Calculations on B2 InPd with DFT (PBEsol) yield a mass per unit volume of 10.73 g/cm3, a mean distance to the closest neighbouring atom of 2.812 Å, a lattice parameter along the a axis of 3.247 Å and a mean distance between the indium site and the 8 closest atoms of 2.812 Å. As measured, it has a = 3.243 Å. Calculations on KLaTe2 in No. 166 with DFT (PBEsol) yield a mass per unit volume of 4.773 g/cm3, a mean distance to the closest neighbouring atom of 3.284 Å, a lattice parameter along the a axis of 4.646 Å, a cell length c of 24.19 Å and a mean distance between the tellurium site and the 6 closest atoms of 3.362 Å. Experimentally, KLaTe2 (R-3m) has a = 4.66, c = 24.41 Å. Calculations on TaMoC2 in No. 187 with DFT (PBEsol) yield a mass per unit volume of 11.67 g/cm3, a mean distance to the closest neighbouring atom of 2.199 Å, a lattice parameter along the a axis of 2.951 Å, a cell length c of 5.677 Å and a mean distance between the molybdenum site and the 6 closest atoms of 2.181 Å. Calculations on L12 Zr3Al with DFT (PBEsol) yield a mass per unit volume of 6.150 g/cm3, a mean distance to the closest neighbouring atom of 3.062 Å, a mean Zr–neighbor distance (12 nearest neighbors) of 3.062 Å and a mean Al–neighbor distance (12 nearest neighbors) of 3.062 Å. When Zr3Al (Pm-3m) is measured, the density is 5.971 g/cm³ (X-ray density).